Benchmark for La4FeSb2S10 (Pbcm)

Volume: measured: 22.43 Å³/atom (293 K, diffraction) | calculated: RPBE 23.5 Å³/atom; r2SCAN+D3 22.31 Å³/atom; DFT-PBEsol 21.43 Å³/atom; HSEsol 21.85 Å³/atom; r2SCAN+rVV10 22.39 Å³/atom; r2SCAN0 22.8 Å³/atom; DFT (LDA) 20.86 Å³/atom; DFT-PBE 22.64 Å³/atom; r2SCAN+D4 22.5 Å³/atom; DFT-r2SCAN 22.78 Å³/atom; PBE0 22.63 Å³/atom; r2SCANh 22.8 Å³/atom; DFT-HSE06 22.61 Å³/atom; B3LYP 24.09 Å³/atom